With DFT (LDA), we obtain for a sheet of AuGaSSe (remark: without LO-TO splitting) an ω_max(Γ) of 373 1/cm.
With DFT (PBEsol), we obtain for CoFe in Pmm2 (-3% (001) biaxial strain) a net spin moment of 2.1 Bohr magnetons per atom. Experimentally, unstrained CoFe (Pm-3m) has a saturation moment per atom of 2.5 μB (0 K).
Calculations on Ge3Br2I4 in P-3m1 with rev-vdW-DF2 yield a lowest optical phonon frequency at Γ (imaginary shown as negative) of 15.08 1/cm.
Calculations on GaP (in the unit cell of GaAs) with DFT (PBEsol) yield an incompressibility of 46 GPa. Measurements on unstrained GaP (zincblende, F-43m) find a bulk modulus of 88.7 GPa.
With DFT (PBE), we obtain for Sr2PbSnO6 in P4/mmm a formation enthalpy of -1.9 eV atom⁻¹.
Calculations on BaNi2As2 in C2/m (-1.6% (001) biaxial strain) with PET-OMat-S (machine-learned potential) yield a strain energy of 3.892 meV per atom and an average in-plane normal stress (+ tensile, − compressive) of -1.808 GPa.
With DFT (PBE), we obtain for ZrTiSi4 in Amm2 (-1% strain applied along the [010] axis) an electronic DOS g(E_F) of 0.198 states/eV per atom, a strain energy of 1.022 meV per atom and a uniaxial stress (+ tensile, − compressive) of -2.015 GPa.
With DFT (LDA), we obtain for Nb an average volume per atom of 17 Å³ per atom. Measurements on it find a volume of 18.07 Å³/atom (diffraction).
Calculations on MnWF6 in R-3 with DFT (PBE) yield a formation enthalpy of -2.4 eV atom⁻¹.
Calculations on TaMoN2 in Imm2 (-1.2% strain applied along the [010] axis) with DFT (PBEsol) yield a maximum first-shell Ta–neighbour separation r_max of 2.196 angstrom and a mean strain normal to the load axis of 0.320 %.
With PBE+D4, we obtain for Na6S2O8FCl in Fm-3m an average volume per atom of 14 Å³ per atom. In experiments on it, the volume is 14.19 Å³/atom (diffraction).
Calculations on cubic perovskite BaZrO3 (under biaxial strain of +2% in the (111) plane, other dimensions fixed) with optB88-vdW yield a strain energy of 13.48 meV per atom and an average in-plane normal stress (+ tensile, − compressive) of 6.788 GPa.